DFT results

B2NP (space group P-4m2), (100) surface, 13.0 Å film | HSE06 | computed smallest direct gap 1.766 eV
S₂SeZn₃ (space group Cmc2₁, no. 36), (110)-oriented surface, 3.8 Å film | PBEsol | computed smallest direct gap 3.070 eV
HfS₆Zr₂ (space group P3̄1m, no. 162), sheet, 3 layers | HSEsol | computed smallest direct gap 2.355 eV
ordered Ga₀.₆Al₀.₄Sb (space group C2, no. 5), (100)-oriented surface, 14.5 Å film | rev-vdW-DF2 | computed smallest direct gap 0.463 eV; vs experiment: Ga0.6Al0.4Sb (alloy, F-43m): band gap 1.16 eV (300 K, cast ingot, p-type 8.6e17 to 2.8e18 cm-3, optical)
cubic dizirconium carbide (space group Fd3̄m, no. 227), (001)-oriented surface, 9.3 Å film | HSE06 (remark: doubtful) | computed smallest direct gap 0.290 eV
zircon-type scandium arsenate (space group I4₁/amd, no. 141), (110)-oriented surface, 7.1 Å film | HSE06 | computed smallest direct gap 5.216 eV
Al₂Ga₃NP₄, (010) film, about 8 Å thick (on the ordered crystal's own axes), with Sb for the outermost P | PBEsol | computed smallest direct gap 1.035 eV
CaMg₂O₈P₂ (space group P3̄, no. 147), (101̄1)-oriented surface, 7.7 Å film | HISS | computed smallest direct gap 7.048 eV
S₂Se₂SnZr (space group Pmn2₁, no. 31), sheet, 2 layers | rVV10 (remark: doubtful: the gap is so narrow that the bands may be crossed or inverted) | computed smallest direct gap 0.790 eV
bismuth tantalate (space group Cm, no. 8) | HSE06 | computed smallest direct gap 4.809 eV; vs experiment: BiTaO4 (P-1): band gap 3.06 eV (powder, UV-vis diffuse reflectance)
AlCo₂SbTa₂ (space group I4̄2d, no. 122) | HSE06 | computed smallest direct gap 1.367 eV | hole conductivity effective mass (directional harmonic mean) 0.624 m₀
CsHNaP (space group P3m1, no. 156), (112̄0)-oriented surface, 20.3 Å film | optB86b-vdW | computed smallest direct gap 0.896 eV
stishovite (silica) (space group P4₂/mnm, no. 136), (100)-oriented surface, 8.4 Å film | HSE06 | computed smallest direct gap 6.807 eV; vs experiment: bulk SiO2 (P42/mnm): optical gap 8.75 eV (single crystal, 290 K, optical absorption threshold)
H₆PtSr₂ (space group Cmce, no. 64), (110)-oriented surface, 5.1 Å film | HSE06 | computed smallest direct gap 3.498 eV
HfNiSi (space group R-3m) | HSE12s | computed smallest direct gap 0.251 eV
BrSbSr₂ (space group I4₁/amd, no. 141), (101)-oriented surface, 11.6 Å film | HISS+SOC | computed smallest direct gap 1.945 eV